* Nb-Mo-Al compound NbMoAl₆ (P4/mmm, tetragonal), -3% [001] uniaxial strain: r2SCAN average volume per atom 15.1 A^3/atom
* indium gallium aluminum phosphide In₅GaAlP₇ (R3m, rhombohedral), -1.2% biaxial strain parallel to (0001): PET-OMat-S (machine-learned potential) average volume per atom 24.3 A^3/atom
* Be₂Si₂P₃As (Fmm2, orthorhombic), P1-type order, 67% pairs of dissimilar atoms: PBEsol average volume per atom 17.1 A^3/atom
* Mg₃Hg₃Se₄Te₂ (P3m1, trigonal), at 3 GPa: HSE06 average volume per atom 28.3 A^3/atom
* MnNi6Ga (P-6m2): PBEsol average volume per atom 10.9 A^3/atom
* Pb5ZnSTe5 (P3m1): PBE0 average volume per atom 41.1 A^3/atom
* Zr4N (Pm-3m): PBEsol average volume per atom 18.4 A^3/atom
* Ta-Co compound TaCo₂ (Fd3̄m, cubic), +1.5% biaxial strain parallel to (001): r2SCAN (remark: doubtful) average volume per atom 13.0 A^3/atom; vs observed: unstrained TaCo2 (Fd-3m): volume 12.59 Å³/atom (diffraction)
* hafnium titanium selenide Hf₂TiSe₆ (C2/m, monoclinic): r2SCAN+D3(BJ) average volume per atom 24.1 A^3/atom
* La3CdO (Pm-3m): MACE-MPA-0 (machine-learned potential) average volume per atom 25.8 A^3/atom
* titanium telluride Ti₃Te₄ (C2/m, monoclinic), at 3 GPa: r2SCAN average volume per atom 23.3 A^3/atom
* cesium manganese chloride CsMnCl₃ (Pm3̄m, cubic): LDA average volume per atom 23.6 A^3/atom; vs observed: CsMnCl3 (R3m): volume 28.11 Å³/atom (diffraction)
* rhenium iron rhodium silicide Re₄Fe₇RhSi₄ (P4̄3m, cubic): MACE-MPA-0 (machine-learned potential) average volume per atom 12.1 A^3/atom
* Hf2GaN (R-3m), -0.5% uniaxial strain along [11-20]: PBEsol average volume per atom 15.0 A^3/atom
* Cs₂La₂SSe₃ (P3m1, trigonal): B3LYP average volume per atom 37.0 A^3/atom
* HCl (Pnma, orthorhombic): LDA average volume per atom 15.1 A^3/atom; vs observed: HCl (Cmc21): volume 19.77 Å³/atom (diffraction)
* Mo₄ReS₆Te₄ (R3m, rhombohedral), at 2 GPa: r2SCAN+D3(BJ) average volume per atom 19.7 A^3/atom
* silver chloride Ag₃Cl₅ (C2/m, monoclinic), +2% [010] uniaxial strain: PBEsol average volume per atom 23.9 A^3/atom
* Mg-La-Sn compound Mg₂La₃Sn (Cmmm, orthorhombic), +2.4% [010] uniaxial strain: r2SCAN average volume per atom 31.4 A^3/atom
* Mg3HgZnS5 (R3m): HSE06 average volume per atom 22.7 A^3/atom
* hafnium zirconium nickel germanide HfZr₂Ni₄Ge₄ (Immm, orthorhombic), -0.5% [100] uniaxial strain: PET-OMat-S (machine-learned potential) average volume per atom 15.1 A^3/atom
* lithium cadmium lead oxide Li₂CdPbO₄ (Imma, orthorhombic), Imma-type order, 46% pairs of dissimilar atoms: SevenNet-l3i5 (machine-learned potential) average volume per atom 12.3 A^3/atom
* CaBePH (P3m1, trigonal): HSE06 average volume per atom 13.5 A^3/atom
* mercury vanadium fluoride HgVF₆ (R3̄, rhombohedral): r2SCAN average volume per atom 13.7 A^3/atom
* La2NiLiSn4 (Amm2): r2SCAN average volume per atom 24.4 A^3/atom
* Ti-Ni-Al compound TiNiAl₄ (P2/c, monoclinic): SevenNet-0 (machine-learned potential) average volume per atom 14.8 A^3/atom
* Co₂PdSiO₄ (Fmm2, orthorhombic): r2SCAN average volume per atom 11.7 A^3/atom
* C₅H₈NO₃PS (P2₁/c, monoclinic), at 1.5 GPa: rVV10 average volume per atom 9.5 A^3/atom; vs observed: C5H8NO3PS (P21/c) at ambient pressure: volume 10.47 Å³/atom (180 K, diffraction)
* Zr-Nb-Mn compound ZrNb₂Mn (P4/mmm, tetragonal), +4.5% [110] uniaxial strain: r2SCAN average volume per atom 17.4 A^3/atom
* hafnium zirconium molybdenum oxide HfZrMo₄O₁₆ (C2/m, monoclinic), +2% [100] uniaxial strain: PBEsol average volume per atom 16.7 A^3/atom
* cobalt palladium iridium germanide CoPd₂IrGe₈ (C2, monoclinic), at 6 GPa: PET-OMAD-S (machine-learned potential) average volume per atom 15.4 A^3/atom
* Ti-In-Ga compound Ti₅In₄Ga (P4/mmm, tetragonal), -1.5% [110] uniaxial strain: PET-OMat-S (machine-learned potential) average volume per atom 18.5 A^3/atom